DFT results

We ran DFT (r2SCAN) on In replacing Pd in PdNiGe in No. 129 (12.5% In substitution) and found that its cell length a is 3.702 Å, its c-axis lattice parameter is 6.121 Å, its mean distance between the dopant and its 13 nearest neighbours is 2.939 Å and its volume change per atom is 3.614 %. We ran DFT (r2SCAN) on Ge replacing Ti (site 2 of 2) in Ni3Ti-type TiPt₃ (substituted fraction x = 1/12) and found that its cell length a is 5.552 Å, its c-axis lattice parameter is 9.045 Å, its mean distance between the dopant and its 12 nearest neighbours is 2.801 Å and its volume change per atom is 0.104 %. We ran DFT-PBEsol on Se replacing S in CsCeS₂ in No. 166 (substituted fraction x = 1/14) and found that its cell length a is 4.191 Å, its c-axis lattice parameter is 23.88 Å, its mean distance between the dopant and its 3 nearest neighbours is 2.942 Å and its volume change per atom is 0.828 %. When CuGa₂AsSe₂ in No. 119 is calculated with DFT (r2SCAN), the cell length a is 3.962 Å and the c-axis lattice parameter is 16.93 Å. When hexagonal Mn3Ge in P63/mmc is calculated with DFT (r2SCAN), the cell length a is 5.445 Å and the c-axis lattice parameter is 4.381 Å. As measured, Mn3Ge (P63/mmc) has a = 5.347 Å (D0_19, composition Mn3.4Ge). When Al replacing B in Ni₂B in No. 140 (12.5% Al substitution) is calculated with DFT (r2SCAN), the cell length a is 5.012 Å, the c-axis lattice parameter is 4.263 Å, the mean distance between the dopant and its 10 nearest neighbours is 2.268 Å and the volume change per atom is 4.683 %. We ran DFT-PBEsol on a (110) thin film of RhPt₂Ni₂Al₅ (slab thickness of about 8 Å, surface indexed in the ordered cell) and found that its cell length a is 4.156 Å, its b-axis length is 15.13 Å, its average nearest-neighbor distance is 2.493 Å and its geometric thickness (center to center of the outermost atoms) is 6.479 Å. We ran DFT (r2SCAN) on V13Mo3 in Amm2 and found that its cell length a is 6.043 Å, its b-axis length is 8.266 Å and its c-axis lattice parameter is 8.757 Å. When W₂ReS₃Se₃ in No. 8 is calculated with r2SCAN+D3(BJ), the cell length a is 12.78 Å, the b-axis length is 3.265 Å, the c-axis lattice parameter is 9.874 Å, the mass density is 8.534 g/cm³, the average nearest-neighbor distance is 2.430 Å and the β (conventional cell) is 123.1 degrees. When B replacing Ga in In₃Ga₂AlSb₆ in No. 115 (substituted fraction x = 1/4) is calculated with DFT (r2SCAN), the cell length a is 4.433 Å, the c-axis lattice parameter is 18.90 Å, the mean distance between the dopant and its 4 nearest neighbours is 2.375 Å and the volume change per atom is -3.350 %. We ran DFT (r2SCAN) on Cd₄Zn₄S₅Te₃ in No. 156 and found that its cell length a is 4.168 Å and its c-axis lattice parameter is 27.42 Å. We ran DFT (r2SCAN) on W₉MoSi₁₇ in No. 5 and found that its cell length a is 13.88 Å, its b-axis length is 8.024 Å and its c-axis lattice parameter is 8.076 Å. When MgH2OCl2 in Pnma is calculated with hybrid DFT (HSE06), the cell length a is 8.902 Å, the b-axis length is 3.656 Å, the c-axis lattice parameter is 11.50 Å, the mass density is 2.010 g/cm³, the average nearest-neighbor distance is 1.619 Å and the shortest nearest-neighbor distance is 0.971 Å. Experimentally, MgH2OCl2 (Pnma) has a = 8.899, b = 3.634, c = 11.398 Å (powder, on the paper's own axes). We ran DFT (r2SCAN) on Mn₅CoNi₄ in No. 83 and found that its cell length a is 6.505 Å, its c-axis lattice parameter is 2.915 Å, its mass density is 7.653 g/cm³, its average nearest-neighbor distance is 2.508 Å and its average distance d_avg from Co to the 8 nearest atoms is 2.498 Å. When N replacing S in Pb₂SnSTe₂ in No. 164 (substituted fraction x = 1/4) is calculated with DFT (r2SCAN), the cell length a is 4.392 Å, the c-axis lattice parameter is 11.03 Å, the mean distance between the dopant and its 6 nearest neighbours is 2.822 Å and the volume change per atom is -1.488 %. We ran r2SCAN+rVV10 on As replacing Se (site 2 of 3) in ZrMoSe₃Te in No. 156 (substituted fraction x = 1/12) and found that its cell length a is 3.540 Å, its c-axis lattice parameter is 13.27 Å, its mean distance between the dopant and its 3 nearest neighbours is 2.569 Å and its volume change per atom is -0.222 %.